Computed values

Co₂PtPd (space group I4/mmm) by DFT-PBE -> average volume per atom 13.4 Å³ per atom
Mn₃ReO₆ (space group P1̄) by PBE+U -> largest local spin magnetic moment μ_spin 4.600 μ_B; vs measured: Mn3ReO6 (P21/c): ordered moment 4.5 μB (for Mn, 10 K, powder neutron diffraction)
Fe₃CoPdCu (space group Amm2) by DFT-PBE -> average volume per atom 12.4 Å³ per atom
PtCu (space group P4/mmm) by PET-OMat-S (machine-learned potential) -> E_f -0.13 eV atom⁻¹
HfTa2NbN4 (space group P-6m2), +3.6% biaxial strain in the (0001) plane by DFT-PBE -> DOS within ~0.2 eV of E_F 0.312 states/eV per atom
CaPbZr2O6 (space group P4/mmm) by DFT-PBE -> average volume per atom 14.4 Å³ per atom
MgCdHgSe₃ (space group P3m1) by mBJ -> hole effective mass (harmonic mean over directions) 0.342 m₀
ZrGa₃ (space group I4/mmm), at the lattice parameters of TaGa₃ by PET-MAD-S 1.6 (machine-learned potential) (remark: without LO-TO splitting) -> highest optical phonon frequency at Γ 290 1/cm
CsMoIn2F6 (space group Fm-3m) by mBJ -> largest local spin magnetic moment μ_spin 2.675 μ_B
MnFe (space group P4/nmm), under biaxial strain of -1.5% in the (001) plane by MEAM (force field) -> average volume per atom 11.9 Å³ per atom
FeTeSe (space group Pmn21) by PET-OMat-S (machine-learned potential) -> average volume per atom 18.9 Å³ per atom
Hg2TeS (space group R-3m) by DFT-PBEsol -> mass per unit volume 9.794 g cm⁻³, average nearest-neighbor distance 2.829 Å, cell length a 4.025 Å, unit-cell parameter c 20.33 Å, average distance from the Hg site to its 6 nearest neighbors 2.879 Å
Hg₂AsBr (space group R3m) by PET-MAD-S 1.6 (machine-learned potential) -> E_f -0.22 eV atom⁻¹
Mg3ZnO4 (space group Cmmm), +1.5% uniaxial strain along [100] by rigid-ion Morse (force field) -> average volume per atom 9.5 Å³ per atom
V₂W₃C₂N₃ (space group Pm), under biaxial strain of -1.5% in the (001) plane by CHGNet 0.3.0 (machine-learned potential) -> strain energy 4.966 meV per atom, half-trace of the in-plane stress tensor (compression negative) -5.367 GPa
Y₂InGaO₆ (space group P6̄m2) by HSE06@PBE -> calculated smallest valence-to-conduction band gap at the same k-point 3.972 eV
W3Re (space group P4/mmm) by PET-OMat-S (machine-learned potential) -> incompressibility 302 GPa
cubic K₂SiF₆ (space group Fm3̄m) by PET-OMat-S (machine-learned potential) -> average volume per atom 15.6 Å³ per atom; vs measured: volume 14.99 Å³/atom (diffraction)
PtCu₃Al₈ (space group C222), under biaxial strain of -1.5% in the (001) plane by DFT (LDA) -> DOS within ~0.4 eV of E_F 0.340 states/eV per atom
β-MnO₂, +2.25% [100]/[001] shear strain by DFT-PBEsol -> DOS within ~0.2 eV of E_F 0.247 states/eV per atom, largest local spin magnetic moment μ_spin 2.421 μ_B, strain energy 2.199 meV per atom, shear stress 3.461 GPa; vs measured: unstrained MnO2 (P42/mnm): ordered moment 2.34 μB (for Mn)
Ti₂NbCN₂ (space group Amm2), under biaxial strain of +0.5% in the (100) plane by DFT-PBE -> DOS within ~0.4 eV of E_F 0.388 states/eV per atom
ThRu2 (space group Fd-3m) by MACE-MPA-0 (machine-learned potential) -> average volume per atom 18.9 Å³ per atom; vs measured: volume 18.67 Å³/atom (diffraction)
GeSi₃C₄ (space group P3m1) by PET-OMat-S+D3(BJ) (machine-learned potential) -> average volume per atom 10.7 Å³ per atom
AuLi₇O₄ (space group R3̄m) by DFT-PBE -> cell length a 6.052 Å, unit-cell parameter c 14.59 Å, mass per unit volume 3.332 g cm⁻³, average nearest-neighbor distance 1.830 Å, shortest Au nearest-neighbour distance 2.039 Å, distance from gold to the furthest atom in its first coordination sphere 2.039 Å